Calculated properties

PET-OMAD-S+D3(BJ) (machine-learned potential) run on SeO2 [P212121], at 2 GPa finished: atomic volume = 12.9 Å3/atom; vs measured: SeO2 (P42/mbc) at ambient pressure: volume 14.75 Å³/atom (286 K, diffraction)